OTi in P63/mmc by PET-MAD-S 1.6 (machine-learned potential) → cell volume per atom 9.5 Å³ per atom; vs expt.: OTi (Fm-3m): volume = 9.11 Å³/atom (diffraction)
CuGeO4Zn2 in R3m by PBE → cell volume per atom 12.7 Å³ per atom
hexagonal delafossite CuO2Y, 6 GPa by PET-OMAD-S (machine-learned potential) → cell volume per atom 14.4 Å³ per atom
AuCoSe2 in Amm2 by SevenNet-0 (machine-learned potential) (remark: doubtful: it relaxed to a cell whose proportions differ from the given one's by over 8%) → cell volume per atom 22.0 Å³ per atom
AsTe in P63/mmc, starting from the NiAs-type structure by r2SCAN+D3(BJ) → cell volume per atom 25.3 Å³ per atom
F12K4MnPt in R-3m by PET-OMat-S (machine-learned potential) → cell volume per atom 16.7 Å³ per atom
Zr2CoRuNi2Si4 in C222 by r2SCAN → cell volume per atom 14.0 Å³ per atom
rock-salt SnTe in Fm-3m by r2SCAN → cell volume per atom 32.3 Å³ per atom; vs expt.: volume = 31.11 Å³/atom (diffraction)
BiInO2S in I4mm by SevenNet-l3i5 (machine-learned potential) → cell volume per atom 17.0 Å³ per atom
ClIn5S5 in P21/m, (001)-plane biaxial strain: +1.5% by PBE → cell volume per atom 25.5 Å³ per atom; vs expt.: unstrained ClIn5S5 (P21/m): volume = 23.65 Å³/atom (diffraction)
Sc2YAlN4 in Cm by PBE → cell volume per atom 11.7 Å³ per atom
Al3As2GaSb2 in Fmm2 by PBE → cell volume per atom 26.8 Å³ per atom
Au4GaPb in R3 by PBEsol → cell volume per atom 19.5 Å³ per atom
AgAl2F8K in Cmmm by PET-MAD-S 1.6+D3(BJ) (machine-learned potential) → cell volume per atom 12.3 Å³ per atom
MoO6Se in Cmmm by r2SCAN → cell volume per atom 13.1 Å³ per atom
trigonal Te in P3121, +2% biaxial strain in the (0001) plane by PBE+D3(BJ) → cell volume per atom 32.6 Å³ per atom; vs expt.: unstrained Te (P3121): volume = 33.99 Å³/atom (diffraction)
S2Se in C2, (010)-plane biaxial strain: -1% by LDA → cell volume per atom 21.1 Å³ per atom
AlBN2 in Pmm2, 4.5 GPa by r2SCAN+rVV10 → cell volume per atom 9.8 Å³ per atom
Fe3Mn in R-3m by PBEsol → cell volume per atom 10.7 Å³ per atom
BiCuF4 in Cmmm, 8 GPa by PBE → cell volume per atom 14.7 Å³ per atom
CdO2Zn in P3m1 by PBEsol → cell volume per atom 13.9 Å³ per atom
B6NiO12Sr2 in R-3 by PBE+U → cell volume per atom 11.0 Å³ per atom
Co7Fe8Ni in P4/mmm, (001)-plane biaxial strain: -1% by MACE-MPA-0 (machine-learned potential) → cell volume per atom 11.6 Å³ per atom
O4TiZr in R-3m, 1.5 GPa by PET-OMAD-S (machine-learned potential) → cell volume per atom 9.9 Å³ per atom
AlGaN2 in Cm, (001)-plane biaxial strain: -1.2% by SevenNet-l3i5 (machine-learned potential) → cell volume per atom 11.0 Å³ per atom
BaAlSiH in P3m1, +3% biaxial strain in the (10-10) plane by PET-OMAD-S+D3(BJ) (machine-learned potential) → cell volume per atom 20.3 Å³ per atom
HfNiSi4Ti2 in Pm by PET-OMat-S (machine-learned potential) → cell volume per atom 14.9 Å³ per atom
Bi2STe2 in R-3m by CHGNet 0.3.0+D3(BJ) (machine-learned potential) → cell volume per atom 30.4 Å³ per atom; vs expt.: volume = 32.29 Å³/atom (diffraction)
HfOs2 Laves phase, +0.75% [11-20] uniaxial strain by r2SCAN → cell volume per atom 16.6 Å³ per atom
Co7Ge6Zr4 in Im-3m, +0.5% [001] uniaxial strain by r2SCAN → cell volume per atom 14.1 Å³ per atom
PbS2Se2W in P2/m, +1.6% [001] uniaxial strain by rev-vdW-DF2 → cell volume per atom 23.1 Å³ per atom
CdPbS2 in Cm by PET-OMAD-S (machine-learned potential) → cell volume per atom 22.6 Å³ per atom